| compound | symmetry | case | theory | result | observed |
|---|---|---|---|---|---|
| Cl₆TeTl₂ | No. 225 | - | r²SCAN+rVV10 | bulk modulus 23 GPa | - |
| lithium bismuth iodide (Li₂Bi₄I) | No. 166 | - | r²SCAN+rVV10 | formation energy -0.4 eV per atom | - |
| ordered Na₀.₅Li₀.₅CaLuSiO₄F₂(112) | No. 142 | - | r2SCAN meta-GGA | surface energy 1.4 J/m² | - |
| FeB4 | Pnnm | - | r2SCAN meta-GGA | formation energy -0.1 eV per atom | - |
| strontium lanthanum platinum phosphide (SrLaPt₆P₂) | No. 115 | (201) face | RPBE | adsorption energy of O by RPBE 0.23 eV; adsorption energy of CO by RPBE -1.16 eV; adsorption energy of O less that of CO by RPBE 1.39 eV | - |
| BNbO₄ | No. 141 | - | r²SCAN+rVV10 | bulk modulus 286 GPa | - |
| Mg₈TiHg₇ intermetallic | No. 139 | (111) face | r2SCAN meta-GGA | adsorption energy of whole H2 in r2SCAN -0.36 eV | - |
| MgCl₂·2H₂O | No. 12 | - | r²SCAN+rVV10 | bulk modulus 28 GPa | - |
| thallium lead telluride (Tl₂Pb₂Te₃) | No. 166 | - | r²SCAN+rVV10 | bulk modulus 32 GPa | - |
| lithium gadolinium iodide (Li₃GdI₆) | No. 12 | - | r2SCAN meta-GGA | shear modulus 8 GPa; Young's modulus 20 GPa | - |
| FeSi-type OsSi | - | - | r2SCAN meta-GGA | volume 13 Å³ per atom | volume = 13.22 Å³/atom (diffraction) |
| rhodium platinum germanide (RhPt₅Ge₂) | No. 2 | - | r2SCAN meta-GGA | magnetic moment 0.0 μB per atom | - |
| barium hafnium nitride (BaHfN₂) | No. 129 | - | HSE06 hybrid DFT | calculated least direct gap 2.32 eV | smallest direct gap = 2.18 eV (298 K, diffuse reflectance) |
| barium zinc osmium oxide (Ba₃ZnOs₂O₉) | No. 164 | - | r2SCAN meta-GGA | formation energy -2.1 eV per atom | - |
| B2 AgMg | No. 221 | - | r2SCAN meta-GGA | shear modulus 32 GPa; Young's modulus 84 GPa | - |
| scandium niobium fluoride (Sc₄Nb₄F₂₇) | No. 2 | - | r2SCAN meta-GGA | formation energy -3.7 eV per atom | - |